Simulation summary

Within PBEsol+SOC, monoclinic VF₄ [P2₁/c, #14] is found to have a maximum spin magnetic moment on a single atom of 0.982 μB and a largest single-atom μ_orb (magnitude) of 0.029 μB. hexagonal MoVTe₄ [P6̄m2, #187] (uniaxial [11̄00] strain of -4.5%) was studied in HSE06 hybrid DFT, where its maximum spin magnetic moment on a single atom equals 1.428 μB. rhombohedral Ni₂Ag₃ [R3̄m, #166] was studied in AM05 (remark: doubtful), where its maximum spin magnetic moment on a single atom equals 0.249 μB. BaCo2F6 [P-31m] (+2.4% uniaxial strain along [11-20]) was studied in AM05+U, where its maximum spin magnetic moment on a single atom equals 2.802 μB. Within HSE06 hybrid DFT, tetragonal Cu₂SiO₄ [I4̄2d, #122] ((001) biaxial strain, ε∥ = +1.6%, ε⊥ = 0) is found to have a maximum spin magnetic moment on a single atom of 0.808 μB, an elastic strain energy of 6.347 meV per atom and a mean in-plane stress σ∥ (positive = tensile) of 5.412 GPa. Within optB88-vdW+U, monoclinic NiGa₂S₄ [C2/m, #12] (uniaxial [010] strain of -4.5%) is found to have a maximum spin magnetic moment on a single atom of 1.569 μB. trigonal CoP₂O₆ [P3̄1m, #162] was studied in TPSSh (remark: not the ground state), where its maximum spin magnetic moment on a single atom equals 2.727 μB. tetragonal Ba₂CrVSO₅ [I4mm, #107] (at the lattice parameters of Ba₂CrNbSO₅) was studied in WC, where its maximum spin magnetic moment on a single atom equals 2.693 μB. NiWO4 [P2/c] (+1% biaxial strain in the (001) plane) was studied in r2SCAN+rVV10 (remark: not the ground state), where its maximum spin magnetic moment on a single atom equals 1.677 μB, its elastic strain energy equals 1.953 meV per atom and its mean in-plane stress σ∥ (positive = tensile) equals 2.953 GPa. Measurements on NiWO4 (P2/c) find an ordered moment of 2.25 μB (for Ni, by neutron diffraction, on a single crystal). Within HSE06 hybrid DFT, trigonal PbRuTeO₆ [P312, #149] is found to have a maximum spin magnetic moment on a single atom of 1.317 μB. tetragonal BaMn₂Bi₂ [I4/mmm, #139] (under 1.5 GPa pressure) was studied in r2SCAN+rVV10, where its maximum spin magnetic moment on a single atom equals 4.310 μB. In the lab, BaMn2Bi2 (I4/mmm) shows an ordered moment of 3.83 μB (for Mn, at 4 K, by neutron diffraction, on a single crystal). Within BEEF-vdW, orthorhombic GdScO₃ (uniaxial [001] strain of -1%) is found to have a maximum spin magnetic moment on a single atom of 6.759 μB. CuSiO3 [Pmma] (+1% biaxial strain in the (001) plane) was studied in r2SCAN-L (remark: not the ground state), where its maximum spin magnetic moment on a single atom equals 0.669 μB. Within vdW-DF-C09, monoclinic Mo₂OF₈ [C2/m, #12] is found to have a maximum spin magnetic moment on a single atom of 0.757 μB. rhombohedral CsOsF₆ [R3̄m, #166] was studied in LDA+U, where its maximum spin magnetic moment on a single atom equals 2.118 μB. trigonal SrNi₂F₆ [P3̄1m, #162] was studied in PBEsol+SOC, where its maximum spin magnetic moment on a single atom equals 1.666 μB and its largest single-atom μ_orb (magnitude) equals 0.159 μB.